crystal	space group	case	theory	remark	result	observed
N$_7$Sc$_4$Y$_3$	R$\bar{3}$m, rhombohedral	-	SCAN0	-	computed largest gap near E$_F$ 1.805 eV; computed E$_{gap}$ (HOMO-LUMO) 1.805 eV	-
NiCuAl3	R3m	(11-20) surface, 6.9 Å film	HSE	-	computed band gap E$_g$ 0.00 eV	-
Al$_5$GaSb$_6$	Pmm2, orthorhombic	neutral Al-on-Ga antisite (AlGa), relative to the pure elements, supercell of 48 atoms	DFT-LDA	doubtful: it includes the strain energy of another functional's geometry	energy of formation -0.07 eV	-
BiO$_6$ScZn$_2$	R3, rhombohedral	Au atom occupying a Zn lattice site (AuZn) (site 2 of 2), on 1 of 8 sublattice sites	HSE	-	computed E$_{gap}$ (HOMO-LUMO) 1.432 eV; total magnetization of the cell 1 μB; largest local magnetic moment (spin contribution) 0.567 μB	-
CoFe$_2$Pd$_8$	C2/m, monoclinic	-	MVS	-	density of states N(E) averaged over approximately E$_F$ ± 0.4 eV 0.716 states/eV per atom; degree of spin polarisation around E$_F$ -59.70 %; largest local magnetic moment (spin contribution) 3.418 μB	-
MoNi$_2$Ru$_2$	I4mm, tetragonal	W atom occupying a Mo lattice site (WMo), on 1 of 5 sublattice sites	HISS	-	density of states N(E) averaged over approximately E$_F$ ± 0.4 eV 0.714 states/eV per atom	-
Ca$_4$IrPt	C2/c, monoclinic	(0 0 1) facet, t$_{film}$ = 7.8 Å	r²SCAN	-	E$_{vac}$ − E$_F$ 2.96 eV	-
NaRbSe	P4/nmm, tetragonal	(1 0 0) facet, t$_{film}$ = 12.0 Å	GGA-PBEsol	-	conduction band minimum below the vacuum level 2.10 eV	-
r-BN	R3m, rhombohedral	neutral H at an interstitial site (H$_\text{i}$), 64-atom simulation cell, B-rich chemical potentials	rVV10	-	energy of formation 3.22 eV	-
A15 GeMo$_3$	-	W atom occupying a Mo lattice site (WMo), 8.33% W-doped	r2SCAN-L	-	density of states N(E) averaged over approximately E$_F$ ± 0.4 eV 0.500 states/eV per atom	-
monoclinic Ba$_2$BiO$_6$Ta	-	Cs atom occupying a Ba lattice site (CsBa), on 1 of 6 sublattice sites	optB88-vdW	-	computed largest gap near E$_F$ 2.854 eV; computed E$_{gap}$ (HOMO-LUMO) 0.000 eV	Ba2BiO6Ta (R-3): band gap 3.2 eV (film, 40 nm, optical absorption)
ordered Sr$_3$In$_{0.5}$Al$_{0.5}$	I4/mmm, tetragonal	(1 0 0) facet, t$_{film}$ = 5.7 Å	HSE	doubtful: it includes the strain energy of another functional's geometry	surface energy σ 0.41 J/m²	-